## orthorhombic ordered MoAs<sub>0.5</sub>P<sub>0.5</sub> (space group Pmn2<sub>1</sub>, orthorhombic)
WC results
calculated energy gap: 0.0 eV

## Te2GeO6 (space group P21/c), (010) surface, 13.8 Å film
revPBE+D3(BJ) results
remark: doubtful: it includes the strain energy of another functional's geometry
surface energy σ: 1.0 J m-2

## triclinic ordered Mg<sub>0.5</sub>Cd<sub>0.25</sub>Hg<sub>0.25</sub>Te (space group P1, triclinic)
PBEsol results
a-axis length: 4.593 angstrom
cell length b: 7.897 angstrom
cell length c: 7.934 angstrom

## NiB, (001)-cut slab, ~9 Å thick, outermost B replaced by P
PBE results
workfunction: 4.7 eV

## monoclinic AlBN<sub>2</sub> (space group Cm, monoclinic), (010) surface plane, d<sub>slab</sub> = 6.7 Å
HSE06@PBE results
calculated minimum vertical band gap: 3.320 eV

## monoclinic Bi<sub>4</sub>PO<sub>4</sub>Cl (space group C2/m, monoclinic)
PBEsol results
VRH shear modulus G: 37.68 GPa
isotropic Young's modulus in the Voigt–Reuss–Hill (VRH) scheme: 94.11 GPa

## tetragonal RhNiAl<sub>2</sub> (space group P4/mmm, tetragonal)
PET-OMat-S (machine-learned potential) results
E<sub>f</sub>: -0.8 eV atom⁻¹

## Sr2ZrTiO6 (space group I4/m), (100) surface, 8.4 Å film
PBE results
IP: 5.7 eV

## Bi, (11-20)-cut slab, ~9 Å thick, outermost Bi replaced by Ge
PBE results
workfunction: 4.3 eV

## Si6CN7 (space group Pm), middle pair
PBE+D3 results
calculated widest gap in the density of states around E<sub>F</sub>: 2.306 eV
calculated E<sub>gap</sub> (HOMO-LUMO): 0.237 eV

## Si<sub>5</sub>C<sub>3</sub>, isolated sheet
HSE06 results
IP: 5.1 eV

## orthorhombic YMnO3 (space group Pnma)
SevenNet-0 (machine-learned potential) results
cell volume per atom: 12 Å³ per atom
experiment: YMnO3 (P63cm): volume 12.49 Å³/atom (diffraction)

## rhombohedral ScInGaAlS<sub>6</sub> (space group R3, rhombohedral), Zn on the Ga site (Zn<sub>Ga</sub>), 1 out of 4
WC results
remark: doubtful
net spin magnetic moment per cell: 0.126 μ_B
maximum site-projected spin moment: 0.009 μ_B

## VTaC<sub>2</sub>, (11-20)-cut slab, ~9 Å thick ({110} of the parent cubic lattice), outermost V replaced by Mo
PBE results
workfunction: 4.3 eV

## t-HfO<sub>2</sub>, (100) surface plane, d<sub>slab</sub> = 19.5 Å
LDA results
electron affinity (EA): 2.2 eV
experiment: HfO2 (phase not stated): electron affinity 2.5 eV

## InCu3O2 (space group P2), (100) surface, 9.1 Å film
PBE results
workfunction: 3.9 eV

## tetragonal ordered Hf<sub>0.5</sub>Zr<sub>0.5</sub>Si<sub>0.5</sub>Ge<sub>0.5</sub>O<sub>4</sub> (space group I-4m2, tetragonal)
SevenNet-l3i5 (machine-learned potential) results
bulk modulus B: 206 GPa

## Sc<sub>2</sub>Ge<sub>2</sub>S<sub>5</sub>, isolated sheet
HSE06 results
IP: 6.4 eV

## tetragonal PbSnO<sub>2</sub> (space group P4/nmm, tetragonal), isolated sheet, 1L
PBE0@PBE results
remark: doubtful
electron affinity (EA): 2.6 eV

## AuCuSn2 (space group P-3m1), (10-10) surface, 11.2 Å film
SevenNet-0 (machine-learned potential) results
surface energy σ: 0.4 J m-2

## β′-CuZn, (110) surface plane, d<sub>slab</sub> = 18.8 Å
revPBE+D3(BJ) results
remark: doubtful: it includes the strain energy of another functional's geometry
surface energy σ: 2.2 J m-2

## tetragonal Co<sub>2</sub>B (space group I4/mcm, tetragonal), (101) surface plane, d<sub>slab</sub> = 6.4 Å
PBE results
density of states within about 0.2 eV of the Fermi energy: 1.208 states/eV per atom
electron spin polarization in an energy window around E<sub>F</sub>: -59.93 %
maximum site-projected spin moment: 1.340 μ_B

## TaVO5 (space group P21/m), sheet, 2 layers
PBE+D3(BJ) results
electron affinity (EA): 6.8 eV

## alpha-quartz SiO<sub>2</sub> (space group P3<sub>2</sub>21, trigonal), (0001) surface plane, d<sub>slab</sub> = 5.5 Å
rigid-ion Morse (force field) results
surface energy σ: 2.7 J m-2
experiment: SiO2 (quartz, P3121): mean surface energy 0.78 J/m² (powder)

## trigonal Ba<sub>2</sub>SrNb<sub>3</sub>O<sub>9</sub> (space group P-3m1, trigonal)
r2SCAN results
density of states within about 0.4 eV of the Fermi energy: 0.241 states/eV per atom

## AlN, (10-10) surface plane, d<sub>slab</sub> = 13.5 Å
PBEsol results
calculated energy gap: 2.7 eV
experiment: bulk AlN (wurtzite, P63mc): band gap 6.2 eV (300 K, direct)

## orthorhombic SnSi<sub>2</sub> (space group Imma, orthorhombic), (100) surface plane, 6.1 Å slab, dangling bonds saturated with H
vdW-DF results
calculated energy gap: 1.1 eV

## ε-Ti2N (space group P42/mnm)
r2SCAN results
density of states within about 0.4 eV of the Fermi energy: 0.470 states/eV per atom

## orthorhombic OsB<sub>2</sub>, (100) surface plane, d<sub>slab</sub> = 7.2 Å
MS2 results
workfunction: 5.1 eV

## HgZnBiBr (space group P3m1), (11-20) surface, 4.7 Å film
PBEsol results
IP: 5.0 eV

## hexagonal close-packed Cd, In substitutional (In<sub>Cd</sub>), 1 out of 36
PET-MAD-S 1.6 (machine-learned potential) results
substitution energy: 0.2 eV

## wurtzite ZnTe (space group P6<sub>3</sub>mc, hexagonal), (11-20) surface plane, d<sub>slab</sub> = 10.9 Å
PBE results
surface energy σ: 0.2 J m-2
experiment: ZnTe (F-43m): surface energy 0.56 J/m² ((110) face, fracture energy, fracture experiments)